Calculations on the (11-1) surface of PbZrO4 [P2/c] with r²SCAN yield a surface energy of 1.06 J/m2.

With the bands' velocities (r2SCAN, with PBEsol's spin-orbit correction), we obtain for gamma2′-AuCd a plasma energy in r2SCAN, with any correction for spin-orbit coupling of 8.63 eV.

With r2SCANh, we obtain for Cu2CdSiSe4 [Pmn21] a net magnetic moment of 0.00 μB/atom.

Calculations on the (10-10) surface of Y2Ge [P-62m] with r²SCAN yield a surface energy of 1.08 J/m2.

Calculations on Fe2Pd5 [C2/c] with r²SCAN yield a formation energy of -0.13 eV/atom.

With r²SCAN, we obtain for Sr4Nb5O15 [C2/m] a volume of 13.4 Å³/atom.

Calculations on Ga(NH3)2F3 [C2/m] with the Bethe-Salpeter equation for an X-ray absorption spectrum (on r2SCAN's bands) yield a cross-section at the first peak of the N K edge by the Bethe-Salpeter equation of 4.43 Mb.

Calculations on Fe5Co2 [R-3m] with r²SCAN yield a volume of 11.5 Å³/atom.

Calculations on NaNiCo3O8 [C2/m] with r2SCAN+U yield a net magnetic moment of 0.00 μB/atom.

Calculations on corundum-type Mg4Nb2O9 with r2SCAN+rVV10 yield a volume of 10.6 Å³/atom. As measured, it has a volume of 10.79 Å³/atom (diffraction).

Calculations on clathrate-I Na4Si23 with r2SCAN, Reuss's bound at 300 K yield a Reuss bulk modulus at 300 K by r2SCAN of 79.7 GPa.

With PBEsol, we obtain for Sc4PSe3 [Cmmm] (wavelength: 633, thickness: 10) a yellowness b* of -3, a chroma C* of 3, a share of sunlight that a flat surface absorbs of 54 %, a transmittance of daylight through a film 10 nm thick of 58 %, a width of the hyperbolic range of photon energy of 0.00 eV and a contrast of the reflectance between polarisations at 633 nm of 6 points.